Compound, Symmetry, Case, lab value, Theory, Remark, Result
calcite-type InBO3, R-3c, -, "band gap = 5.3 eV (calcite type, powder)", GW (G0W0@PBE), -, computed band gap 4.89 eV
B2 In1 P3, Imm2, -, -, GGA-PBEsol, -, density of states within about 0.2 eV of the Fermi level 0.061 states/eV per atom
O5 S1 Ti1, Pnma, -, -, r2SCAN+rVV10, -, computed smallest direct gap 2.531 eV
Cl2 Cu4 O1, I4/mmm, at 9 GPa, -, GGA-PBEsol, doubtful: the gap is so narrow that the bands may be crossed or inverted, computed smallest direct gap 0.826 eV
Ge3 Sn1, P-3m1, -, -, PW91, doubtful: it includes the strain energy of another functional's geometry, formation energy 0.05 eV per atom
B1 Ga1 N2, P3m1, -, -, MS2, -, electron effective mass 0.34 electron masses
LaZn2, P6/mmm, at 1 GPa, -, GGA-PBEsol, -, lattice constant a 4.592 Å; lattice constant c 3.466 Å; density 7.074 g/cm³; mean distance to the nearest neighbour 2.823 Å; shortest distance from Zn to its first shell of neighbours 2.651 Å; longest distance from Zn to its first shell of neighbours 2.651 Å
Ge1 Se4 Sr3, Pm-3m, -, -, GGA-PBE, -, computed band gap 1.03 eV
Eu1 N1 Sb1 Sn1, P3m1, -, -, PW91, -, mean Fermi velocity 4.212 10⁵ m/s; largest spin moment on one atom 7.248 μB
Ge1 Si3 Ti2 V2, Pm, -, -, PET-MAD-S 1.6 (machine-learned potential), -, shear modulus (Hill average) 87.55 GPa; Young's modulus (Hill average) 219.9 GPa; Poisson's ratio (Hill average) 0.256; longitudinal speed of sound in a polycrystal 7.166 km/s; transverse speed of sound in a polycrystal 4.104 km/s; elastic Debye temperature 561.1 K
InS (indium monosulfide), P63/mmc, P63/mmc starting geometry, "InS (orthorhombic, Pnnm): smallest direct gap = 2.58 eV (single crystal, 10 K, optical absorption)", HSE, -, computed smallest direct gap 1.653 eV
corundum vanadium sesquioxide, R-3c, -, -, DFT-LDA, -, magnetic moment 0.42 μB per atom
MoS2 (molybdenum disulfide), -, "2D slab, uniaxial strain of +1% parallel to the shortest primitive vector, no Poisson relaxation", -, MACE-MPA-0 (machine-learned potential), -, "energy relative to the unstrained cell 1.422 meV/atom; uniaxial stress, positive in tension 1.510 N/m"
Mn3NCl3, Pm-3m, on the lattice of Mg3NCl3, -, GGA-PBEsol, -, mean distance to the nearest neighbour 2.436 Å; mean distance from the Mn site to its 6 nearest neighbours 2.436 Å
NiSe (nickel selenide), P42/mmc, +3% [001] uniaxial strain, -, r²SCAN, -, mean transverse strain -1.355 %
Ni1 Si2 Ta1, P4/mmm, -, -, GGA-PBEsol, -, formation energy -0.34 eV per atom
S3 Se3 Sn2 Zr1, P3m1, same cell size and shape as TiSn2S3Se3, -, HSE, "doubtful: the step to a band edge, which was taken from another method's bands, may not hold here", computed band gap 0.60 eV
ZrTiN2, R-3m, -, -, r²SCAN, doubtful: it includes the strain energy of another functional's geometry, energy relative to the C2/m structure -10.53 meV/atom
Al1 Ga1 In4 N6, Cm, -, -, PET-MAD-S 1.6 (machine-learned potential), -, shear modulus (Hill average) 73.18 GPa; Young's modulus (Hill average) 189.8 GPa; Poisson's ratio (Hill average) 0.297; Vickers hardness (empirical estimate) 11.05 GPa; longitudinal speed of sound in a polycrystal 6.296 km/s; transverse speed of sound in a polycrystal 3.385 km/s
C2 Sn1 Zr1, P-4m2, -, -, MACE-MPA-0 (machine-learned potential), without LO-TO splitting, highest zone-center phonon 523 cm⁻¹
Co4 Fe5 Pd1, P4/mmm, (001) in-plane biaxial strain of +1%, -, vdW-DF-C09, "doubtful: the k-mesh, or the interpolation on it, may be too coarse", density of states within about 0.2 eV of the Fermi level 0.748 states/eV per atom; spin polarisation near the Fermi level -59.02 %
C6 Ge1 Si5, P3m1, -, -, HSE06@PBE, -, computed band gap 2.65 eV
Ge1 Mg2 O6 Ti1, R3, (10-10) in-plane biaxial strain of -0.8%, -, GGA-PBE, -, electron effective mass 1.37 electron masses
LiNbO3 (lithium niobate), Pm-3m, -, "LiNbO3 (R-3): highest zone-centre phonon = 738 cm⁻¹ (powder, Raman scattering)", DFT-LDA, without LO-TO splitting, highest zone-center phonon 598 cm⁻¹